Compound  Symmetry  Theory  Remark  Computed band gap [eV]  experiment
NaLiPu2Br8  #10  r²SCAN+rVV10  -  1.1  -
MgNb2O6  C2/m  r²SCAN  -  4.4  MgNb2O6 (Pbcn): optical gap = 4.2 eV (single crystal, 15 K, optical absorption edge)
Sr4GeTeI2  #10  HSE  -  0.6  -
C10H12CdCl2CuN4O7  #2  HSE  -  3.6  -
K4Au2IBr  #10  r²SCAN+rVV10  -  3.0  -
Ho4Zn5Ge6  #36  r²SCAN  4f levels left out  0.0  -
Li2CuPdCl6  P1  HSE  -  2.0  -
Ca2RuN2  C2/m  r²SCAN  -  0.0  -
RbNaMgP2O7  Cmc21  HSE  -  6.0  -
BaCuAs2O7  #14  r²SCAN  -  1.9  -
Li2MnV2S6  #12  r²SCAN  -  0.0  -
MnRhGeO6  #102  r²SCAN+U  -  0.1  -
Rb4Ba2SnP4  Cc  HSE  -  1.4  -
Y5Sb3  #193  r²SCAN+rVV10  -  0.0  -
magnetoplumbite-type LaFe12O19  -  HSE  -  1.0  -
NaLi2AsO4  #31  GW (G0W0 from r²SCAN)  -  7.8  -
Sr2Zn2Al  C2/m  r²SCAN  -  0.0  -
SnBi2Se  #11  HSE  -  0.0  -
LaCe2MoN5  #140  HSE  -  0.9  -
SmRh3Si2  #191  r²SCAN  4f levels left out  0.0  -
ZnC2O4·4H2O  #152  r²SCAN+rVV10  -  3.7  -
LiTaIrAl  #216  HSE  -  1.1  -
Li2FeI4  P-42m  HSE  -  3.4  -
Zr4NbFe5  #123  r²SCAN  -  0.0  -
cubic perovskite SrFeO3  #221  HSE  -  0.0  SrFeO3 (Pm-3m): band gap = 0.0 eV (film, ellipsometry)
Bi5Ga3Cl12  #167  r²SCAN+rVV10  -  2.0  -
LaP3O9  C2221  HSE  -  7.5  -
NaYCo2F8  #65  r²SCAN+U  -  3.9  -
Y2I3  C2/m  HSE  -  0.9  -
Y4Rh3Cu  #123  r²SCAN  -  0.0  -
Li3UO4  I4/mmm  HSE  -  3.7  -
FeNi5Sb  #123  r²SCAN  -  0.0  -